{"compound": "MnTcO3", "space_group": "R32", "method": "r2SCAN+U", "density ρ [g/cm3]": 5.93}
{"compound": "orthorhombic LaRhSb", "space_group": "Pnma, orthorhombic", "method": "r2SCAN", "density ρ [g/cm3]": 8.55, "E_coh [eV/atom]": 5.06, "Fermi-level density of states [per eV per atom]": 0.757}
{"compound": "RbBa2IO6", "space_group": "P21/m", "method": "PBE", "density ρ [g/cm3]": 5.49, "E_compound − E_competing phases [meV atom⁻¹]": -29, "E_coh [eV/atom]": 4.17}
{"compound": "tetragonal Cl4Cs2Mo", "space_group": "P4/mmm, tetragonal", "method": "r2SCAN+U+rVV10", "maximum atomic magnetic moment μ_max [μB]": 2.68, "net magnetization [T]": 0.00, "ferromagnetic stabilization energy relative to the lowest competing magnetic order [meV per magnetic atom]": -41}
{"compound": "orthorhombic ITeY", "space_group": "Pmmn, orthorhombic", "method": "r2SCAN+rVV10", "volume [Å³/atom]": 38.1}
{"compound": "tetragonal BiFe2O5Tl", "space_group": "P4/mmm, tetragonal", "method": "r2SCAN+U", "ΔEf [eV/atom]": -1.39}
{"compound": "cubic calcium hexafluorotitanate", "space_group": "Fm-3m, cubic", "method": "PBE", "ΔEf [eV/atom]": -3.65}
{"compound": "cubic PdSiSr", "space_group": "P2_13, cubic", "method": "PBE", "magnetization M [μB/atom]": 0.00}
{"compound": "BaAl2Sb2O7", "space_group": "R32", "method": "r2SCAN", "magnetization M [μB/atom]": 0.00}
{"compound": "trigonal Ca2Cu2La7Sb9", "space_group": "P-3, trigonal", "method": "PBE", "volume [Å³/atom]": 32.0}
{"compound": "tetragonal Ir2NbTa", "space_group": "P4/mmm, tetragonal", "method": "r2SCAN", "density ρ [g/cm3]": 17.26, "E_compound − E_competing phases [meV atom⁻¹]": 16, "E_coh [eV/atom]": 7.78, "Fermi-level density of states [per eV per atom]": 0.71}
{"compound": "LiMnRuBr6", "space_group": "P-1", "method": "r2SCAN+U+rVV10", "ΔEf [eV/atom]": -0.95}
{"compound": "triclinic Ag2AuCl6Li", "space_group": "P-1, triclinic", "method": "r2SCAN+rVV10", "magnetization M [μB/atom]": 0.00}
{"compound": "monoclinic ClLi4O4V", "space_group": "P2_1, monoclinic", "method": "r2SCAN", "ΔEf [eV/atom]": -2.43}
{"compound": "monoclinic B2Ir2Nb", "space_group": "Cc, monoclinic", "method": "PBE", "volume [Å³/atom]": 11.7}
{"compound": "orthorhombic rubidium thiocyanate", "space_group": "Pbcm, orthorhombic", "method": "r2SCAN", "ΔEf [eV/atom]": -0.53, "expt.": "formation enthalpy -226 kJ/mol (298 K)"}
{"compound": "rhombohedral AgCl6CuTi", "space_group": "R3, rhombohedral", "method": "HSE06", "magnetization M [μB/atom]": 0.00}
{"compound": "orthorhombic Pb2PtSr5", "space_group": "Fmmm, orthorhombic", "method": "r2SCAN", "computed band gap Eg [eV]": 0.00}
{"compound": "monoclinic CdHgO2", "space_group": "C2/m, monoclinic", "method": "r2SCAN+rVV10", "density ρ [g/cm3]": 9.53, "E_compound − E_competing phases [meV atom⁻¹]": -13, "E_coh [eV/atom]": 2.84}
{"compound": "C2N2S2ClF3", "space_group": "P-1", "method": "r2SCAN+D4", "density ρ [g/cm3]": 2.11, "E_compound − E_competing phases [meV atom⁻¹]": 210}
{"compound": "tetragonal silver orthoarsenate", "space_group": "I-42m, tetragonal", "method": "HSE06", "computed minimum vertical gap between the valence and conduction bands [eV]": 1.63, "expt.": "Ag3AsO4 (P-43n): optical gap 1.55 eV (from a Tauc plot for direct transitions, at an unstated temperature, by diffuse reflectance, on a powder)"}
{"compound": "MgCr2O7", "space_group": "Pm", "method": "PBE", "magnetization M [μB/atom]": 0.00}
{"compound": "MgCuAs", "space_group": "P4mm", "method": "r2SCAN", "volume [Å³/atom]": 17.3, "expt.": "MgCuAs (P4/nmm): volume 16.31 Å³/atom (diffraction)"}
{"compound": "monoclinic B7Be", "space_group": "C2/m, monoclinic", "method": "r2SCAN+rVV10", "density ρ [g/cm3]": 2.40, "E_compound − E_competing phases [meV atom⁻¹]": -51, "E_coh [eV/atom]": 6.09}